TiNb$_2$ [P$\bar{3}$m1, No. 164] / r2SCAN / logarithmic mean energy of the phonons that couple in r2SCAN 14.7 meV / London penetration depth without defects in r2SCAN 59 nm / coherence length without defects in r2SCAN 9 nm / spread of the superconducting gap over the Fermi surface in r2SCAN 16 % / product of λ and the phonons' mean square energy in r2SCAN 421 meV²
LiPt$_2$Zn [P4/mmm, No. 123] / r2SCAN / density 14.43 g/cm³ / cohesive energy 4.21 eV/atom / states at Fermi level 0.267 per eV per atom
Tl$_4$CaO$_3$ [R$\bar{3}$m, No. 166] / HSE06 / formation energy -1.12 eV/atom
CaNiZnSi [Cmcm], wavelength: 633, thickness: 10 / PBEsol / mean absorption of a small sphere in water from 400 to 700 nm 32.6 μm² per μm³ / mean absorption of a small sphere in water from 700 to 1350 nm 5.3 μm² per μm³ / mean ε2 of the transitions between bands from 800 to 2500 nm 29.2
aluminium arsenide / r2SCAN / density 3.70 g/cm³ / energy above competing phases -626 meV/atom / cohesive energy 3.86 eV/atom [lab value: density 3.79 g/cm³ (298 K), cohesive energy 774 kJ/mol, or 4.01 eV per atom (zincblende, heat of atomization at 298 K, from thermochemical data)]
KHf$_3$N$_4$ [R$\bar{3}$m, No. 166] / phonons alone in PBEsol, at 300 K / mean free path of electrons at 300 K 2.3 nm
Ga$_3$Al [Cm, No. 8], wavelength: 633, thickness: 10 / r2SCAN+rVV10 / least plasma energy over polarisations 2.18 eV / reflectance at 633 nm 64 % / plasmonic quality −ε1/ε2 at 633 nm 0.00 / lightness L* 87 / redness a* -3 / yellowness b* -6
NaPd$_3$H [Pm$\bar{3}$m, No. 221], compare: mixture / RPBE against the same mixture / energy in RPBE above the mixture of its competing phases 49 meV per atom
Ir$_2$ZnGe [Fm$\bar{3}$m, No. 225] / a learned potential, Reuss's bound at 300 K, on a structure that the potential relaxed and DFT didn't / Reuss bulk modulus at 300 K by a learned potential 231.4 GPa
CuBe$_2$BS$_4$ [I$\bar{4}$2m, No. 121] / r2SCAN / formation energy -0.83 eV/atom
BaNdO(BO$_3$) [Pm, No. 6] / r2SCAN / formation energy -3.23 eV/atom
CsCuS [Cmcm, No. 63] / HSE06 / calculated least direct gap 2.70 eV / density 3.24 g/cm³ / energy above competing phases 15 meV/atom
Li$_3$Pd$_2$ [R$\bar{3}$m, No. 166] / PBEsol / formation energy -0.32 eV/atom
ScAlCO [P63mc] / PBE0 / formation energy -1.86 eV/atom
TaSbO$_4$ [Cc, No. 9] / HSE06 / calculated least direct gap 3.88 eV / calculated band gap with spin-orbit coupling 3.77 eV [lab value: TaSbO4 (phase not stated): band gap 3.7 eV (powder); TaSbO4 (Pna21): band gap 3.7 eV (powder, diffuse reflectance)]
LiAl$_2$SbSe$_2$ [I$\bar{4}$m2, No. 119] / r2SCAN+rVV10 / magnetic moment 0.00 μB/atom
rhombohedral RbK2TbCl6 [R3] / r2SCAN, for one domain at 0 K / size of the longitudinal piezoelectric coefficient d along c 28.0 pC/N
Ba$_2$Rh$_2$Si$_2$Bi [I4/mmm, No. 139] / r2SCAN / formation energy -0.94 eV/atom
CdSb2S3Br2 [P-3m1] / r2SCAN+rVV10 / electron effective mass 0.26 m_e
Ti2RhH2 [I4/mmm] / PBE / magnetic moment 0.00 μB/atom
CsTlF$_4$ [Amm2, No. 38] / r2SCAN / electronic permittivity 2.31 / lowest optical vibration at Γ 49 cm⁻¹ / highest vibration at Γ, with the longitudinal shift 523 cm⁻¹
LiYTe2 [R-3m] / r2SCAN+rVV10 / density 5.12 g/cm³ / cohesive energy 4.28 eV/atom
Li$_2$IrPt [P$\bar{6}$m2, No. 187] / r2SCAN / density 12.44 g/cm³ / energy above competing phases 9 meV/atom / cohesive energy 4.43 eV/atom / states at Fermi level 0.50 per eV per atom
CaCdSn$_2$O$_6$ [R3, No. 146] / HSE06 / calculated least direct gap 3.64 eV / density 6.12 g/cm³ / energy above competing phases -1 meV/atom
B2AsS [P-3m1] / r2SCAN+rVV10 / magnetic moment 0.00 μB/atom
HgAl$_2$Te$_4$ [P$\bar{4}$2m, No. 111] / r2SCAN+rVV10 / formation energy -0.44 eV/atom
CaSnO3 [R3c] / r2SCAN / hole mass in the heaviest direction 3.27 mₑ / holes' distance to the next band at their edge 0.36 eV / electrons' least distance to the next band, among the states near their edge 3.36 eV / holes' least distance to the next band, among the states near their edge 0.24 eV
TlLaTe$_4$ [P4/n, No. 85], temperature: 300 / Boltzmann equation in PET-MAD, on a structure that the potential relaxed and DFT didn't / share of the lattice thermal conductivity that is tunnelling between modes at 300 K by the Boltzmann equation in a learned potential 14 % / share of the heat-carrying phonons' scattering that is by four-phonon collisions at 300 K by the Boltzmann equation in a learned potential 15 % / free path beyond which half of the heat is carried at 300 K by the Boltzmann equation in a learned potential 8.9 nm
Na$_2$AgAs [Cmcm, No. 63] / r2SCAN / calculated band gap 1.03 eV
MgAl$_2$SiO$_6$ [R3, No. 146] / r2SCAN / density 3.95 g/cm³ / energy above competing phases 111 meV/atom / cohesive energy 6.14 eV/atom
CsPd$_5$TlTe$_2$ [P4/mmm, No. 123] / PBEsol / phonon-limited resistivity at 300 K along the best direction 24.53 μΩ cm / ratio of the highest to the lowest resistivity by direction 78.17 / phonon-limited resistivity at 77 K by Ziman's formula 7.35 μΩ cm / rise of the phonon-limited resistivity with temperature at 300 K 0.347 % per K / Drude lifetime of the electrons at 300 K 13.8 fs / plasma energy in PBEsol 3.11 eV
BaLa$_2$ZnO$_5$ [I4/mcm, No. 140], temperature: 300 / r2SCAN / lattice thermal conductivity in its best direction at 300 K by the Boltzmann equation in r2SCAN 2.81 W/(m K) / mean lattice thermal conductivity with one isotope of each element at 300 K by the Boltzmann equation in r2SCAN 2.56 W/(m K) / share of the heat-carrying phonons' scattering that is by four-phonon collisions at 300 K by the Boltzmann equation in r2SCAN 11 % / free path beyond which half of the heat is carried at 300 K by the Boltzmann equation in r2SCAN 15.7 nm